DFT results

With r²SCAN, we obtain for the (001) surface of Rb4La2BiSbF16 [P1] a γ_surf of 0.42 J/m^2.

Calculations on SrLa3Sb4Te4 [P4mm] with r2SCAN+rVV10 yield a principal EFG component V_zz at Sb of -47.10 10²¹ V/m², an EFG asymmetry parameter η at Sb of 0.03 and a highest nuclear quadrupole resonance frequency of ¹²¹Sb of 185.5 MHz.

With r2SCAN+U+rVV10, we obtain for V3(O2)F13 [C2] a B_0 of 10 GPa.

With perturbation theory (r2SCAN), we obtain for Cu2SiTe3 [Cmc21] (temperature: 600, bands: hse06, carriers: holes, doping: 19) an ε_∞ (AMSET input) of 12.5.

Calculations on the (100) surface of Mg2PtHg [Fm-3m] (another cut) with r²SCAN yield a γ_surf of 1.12 J/m^2.

With r2SCAN+rVV10, we obtain for Cu2ZnI4 [I-42m] a calculated VBM–CBM gap of 2.14 eV. In experiments on Cu2ZnI4 (I-42m), the band gap is 3.1 eV (film, optical absorption).

Calculations on PrScO3 [Pnma] with HSE06 (remark: 4f levels left out) yield a calculated VBM–CBM gap of 6.09 eV. Experimentally, it has a band gap of 4.74 eV.

Calculations on Cu3PSe2S2 [Pmn21] with HSE06 with spin-orbit coupling where it matters, at 300 K yield a HSE06 electron DOS mass of 1.48 mₑ.

Calculations on PtTl2 [I4/mcm] with r²SCAN yield a net spin moment of 0.00 μ_B/atom.

With r2SCAN, of the electrons alone, at long wavelengths, we obtain for La17Sc15O48 [P-1] a refractive index n of 2.148 and a refractive index anisotropy (Δn) of 0.045.

With derived from AMSET without the carriers' screening of phonons (r2SCAN's bands fitted to HSE06's, with spin-orbit coupling), and from the phonons' Boltzmann equation (r2SCAN+rVV10), we obtain for TlCuHfSe3 [Cmcm] (temperature: 300) a maximum n-type thermoelectric figure of merit at 600 K (κ_L scaled from 300 K) of 1.14.

With r²SCAN, we obtain for TlCuCd2Sb2Se2S4 [Pmn21] a volume per atom of 30.4 Å³ per atom.

With HSEsol, we obtain for KAgTa2Si4O14 [Pc] a volume per atom of 13.6 Å³ per atom.

Calculations on Mo3C2 [C2/m] with LDA yield a shear modulus μ of 164 GPa and an E of 407 GPa.

Calculations on Zn2InPS2 [Cmc21] (temperature: 300) with Boltzmann equation in r2SCAN+rVV10 yield an average κ_lat (r2SCAN+vdW, 300 K) of 23.3 W/(m K), a lattice thermal conductivity along the least conductive direction at 300 K (BTE, r2SCAN) of 22.38 W/(m K), a κ_L anisotropy (max/min) at 300 K from the r²SCAN phonon BTE of 1.07, a mean relative phonon linewidth at 300 K (BTE, r2SCAN) of 1.50 % and a ratio of coherence conductivity κ_c to total lattice thermal conductivity κ_L at 300 K (BTE with the r2SCAN functional) of 1.00 %.

With HSE06, we obtain for KBaPb2Hf2TiTaS12 [P-1] a calculated minimum vertical gap between the valence and conduction bands of 1.56 eV.

Calculations on SrMg3Ag2 [P6/mmm] with r²SCAN yield a volume per atom of 24.2 Å³ per atom.

With r2SCAN+U, we obtain for La3BiFe4O12 [R3] a shear modulus μ of 76.5 GPa and an E of 198 GPa.

Calculations on ThPbSb [P4/nmm] with r2SCAN+rVV10 yield a B_0 of 73 GPa.

Calculations on magnesium thioaluminate [P-3m1] (temperature: 300) with Boltzmann equation in PET-MAD, on a structure that the potential relaxed and DFT didn't yield a MLIP-BTE ⟨κ_lat⟩ at 300 K of 17.04 W/(m K), a Tr(κ_L)/3 of the isotope-pure crystal at 300 K from the phonon Boltzmann equation with an ML interatomic potential of 17.24 W/(m K), a mean ratio of phonon linewidth to phonon frequency at 300 K from the Boltzmann equation with MLIP force constants of 1.00 %, a coherence (tunnelling) conductivity normalised to total κ_L at 300 K (BTE, MLIP force constants) of 1.00 %, a 4ph share of the total scattering rate of heat-carrying phonons at 300 K (phonon BTE with an ML potential) of 5.0 % and a Λ at κ_cum/κ_L = 0.5 (MLP-based phonon BTE, 300 K) of 55.3 nm.

Calculations on Li3VO4 [Pmn21] with r2SCAN+rVV10 yield a B_0 of 72 GPa.

With r²SCAN, we obtain for Zr3Zn [Pm-3n] a formation energy per atom of -0.13 eV/atom.

With r2SCAN+rVV10, we obtain for PrSb3S6 [P21/m] (remark: 4f moments left out) a net spin moment of 0.00 μ_B/atom.

Calculations on MgInGa2 [P4/mmm] with r²SCAN yield a formation energy per atom of -0.02 eV/atom.